DFT-LDA gives Sn2Ba3 (P43212) (+1% strain along [001], no Poisson relaxation) a calculated lowest direct bandgap of 0.589 eV.

Stillinger-Weber (force field) predicts that ordered ZnS0.5Te0.5 (P-4m2) has a C44 of 37.83 GPa, a Poisson's ratio (Voigt–Reuss–Hill average) of 0.331, a longitudinal sound velocity vl (polycrystalline) of 5.194 km/s, a polycrystalline shear wave velocity of 2.609 km/s and an elastic Debye temperature θD of 301.1 K.

DFT (PBE) gives MnCd5S5Se (P3m1) (at a pressure of 0.5 GPa) a net magnetization of 0.42 μ_B/atom.

PET-OMAD-S (machine-learned potential) predicts that NbSiC2 (P3m1) (P3m1-type order, 38% pairs of dissimilar atoms) has a polycrystalline shear wave velocity of 3.722 km/s and an elastic Debye temperature θD of 540.6 K.

revTPSS gives ordered Mo0.5W0.5Te2 (P-6m2) a me* of 0.44 m_0.

DFT (PBEsol) gives MgCd2BeS4 (P3m1) a ΔHf of -0.84 eV atom⁻¹.

revPBE gives HgCd2BeSe4 (Pm) (remark: doubtful) a wavenumber of the lowest-lying optical phonon at the Brillouin zone centre (negative if imaginary) of -179.7 1/cm.

DFT (PBE) predicts that Al2InScN4 (Pm) has a ΔHf of -1.03 eV atom⁻¹.

PBE+D3(BJ) predicts that AlGaBN3 (P63mc) has a unit-cell edge length a of 2.998 angstrom, a lattice constant c of 20.61 angstrom, a volumetric mass density of 3.094 g/cm3 and an average nearest-neighbour interatomic distance of 1.732 angstrom.

WC predicts that ordered In0.5Ga1.5O3 (R3) (biaxially strained by +2% in the (0001) plane) has a me* of 0.18 m_0.

HSE06@PBE predicts that CuAu-ordered Ga0.5Al0.5N (uniaxial [001] strain of +1.5%) has a calculated energy gap of 3.88 eV.

MACE-MPA-0 (machine-learned potential) predicts that CuCoW (P3112) has a C44 of 46.61 GPa, a Poisson's ratio (Voigt–Reuss–Hill average) of 0.368, a longitudinal sound velocity vl (polycrystalline) of 4.895 km/s, a polycrystalline shear wave velocity of 2.236 km/s and an elastic Debye temperature θD of 320.9 K.

DFT (PBEsol) predicts that defect chalcopyrite Ga2ZnSe4 (biaxially strained by +2% in the (001) plane) has a wavenumber of the lowest-lying optical phonon at the Brillouin zone centre (negative if imaginary) of 76.89 1/cm, a mean electronic dielectric constant ε∞ of 7.918 and a direction-averaged n(0) of 2.814.

DFT (PBEsol) predicts that CrNaSe2 (R-3m) (shear strain of +1.5% between the [0001] and [1-100] directions) has a net magnetization of 0.75 μ_B/atom. As measured, unstrained CrNaSe2 (R-3m) has a saturation moment per atom of 0.75 μB (single crystal, in a saturating field, 2 K, SQUID magnetometry).

DFT (PBE) predicts that Ni3S2 (R32) has a mean atomic volume of 13.5 A^3/atom. In experiments on Ni3S2 (R32), the volume is 13.60 Å³/atom (diffraction).

r2SCAN meta-GGA predicts that Mn2SeSO8 (Amm2) (no spin) (remark: doubtful) has a lattice constant c of 8.082 angstrom.